AgHg3As2Cl3 (C2/c): theory against experiment

Volume. Calculations give 25.64 Å³/atom with r2SCAN+rVV10. In the lab it is 25.30 Å³/atom (diffraction).